First-principles data

Cd3In (Pm-3m), +2.4% biaxial strain in the (001) plane by WC => volume 22.7 Å³ per atom
MgBeMn2Te4 (#8) by HSE06 (remark: doubtful: it includes the strain energy of another functional's geometry) => formation energy -0.67 eV per atom
6R-TaS2 by SevenNet-l3i5 (machine-learned potential) (remark: doubtful: it includes the strain energy of another functional's geometry) => formation energy -1.04 eV per atom; vs lab value: TaS2 (hexagonal): formation enthalpy = -354 kJ/mol (298 K)
C28H22O2S4 (#14), P = 1 GPa by r2SCAN+D3(BJ)-ATM => volume 9.9 Å³ per atom; vs lab value: C28H22O2S4 (P21/c) at ambient pressure: volume = 10.96 Å³/atom (173 K, diffraction)
HfO2 (Pa-3), on the lattice of PtO2 by r2SCAN (remark: doubtful) => hole mass (harmonic mean over directions) 0.985 m_e
In4BNP4 (#160), uniaxially strained by -3.6% along [0001] by r2SCAN => lattice constant a 3.903 Å, lattice constant c 46.45 Å, density 4.941 g/cm³, mean distance to the nearest neighbour 2.256 Å, shortest distance from B to its first shell of neighbours 1.916 Å, longest distance from B to its first shell of neighbours 1.916 Å
cubic GaN by HSE06 => computed band gap 3.05 eV; vs lab value: band gap = 3.23 eV (zincblende, direct, modulated photoreflectance)
Ba2Al2O5 (#123) by r2SCAN => electron effective mass 0.68 electron masses
In2Ga2AlSb5 (#20) by r2SCAN => computed smallest direct gap 0.454 eV
Au2InBi2 (#194), P = 2 GPa by r2SCAN => volume 25.7 Å³ per atom
NbW7 (#123) by HSE06 => computed band gap 0.00 eV
Ni3InSn3 (#8) by optPBE-vdW (remark: doubtful: it includes the strain energy of another functional's geometry) => formation energy -0.14 eV per atom
Zn2Si2PSb2As (#1), 67% unlike-species pairs, P1 ordering by HSE06 => computed band gap 1.51 eV
RuNiF6 (#148), constrained to the FeNiF6 lattice by PBEsol => magnetic moment 0.50 μB per atom
Pt3Cu5 (#99) by SevenNet-l3i5 (machine-learned potential) (remark: without LO-TO splitting) => highest zone-center phonon 235 cm⁻¹
YSeCl (#59), constrained to the YSCl lattice by HSE06+D3 => mean distance to the nearest neighbour 2.667 Å, mean distance from the Se site to its 4 nearest neighbours 2.790 Å